{"formula": "Ga4Mn", "sg": "Im-3m", "expt.": "a = 5.596 Å (cubic PtHg4 type, 300 K, powder X-ray diffraction)", "xc": "DFT (r2SCAN)", "lattice constant a [Å]": 5.572, "density [g/cm³]": 6.410, "mean distance to the nearest neighbour [Å]": 2.413}
{"formula": "Au4ScZn3", "sg": "P4/mmm", "case": "cell parameters taken from TiAu4Zn3", "xc": "N12", "density of states within about 0.2 eV of the Fermi level [states/eV per atom]": 0.346}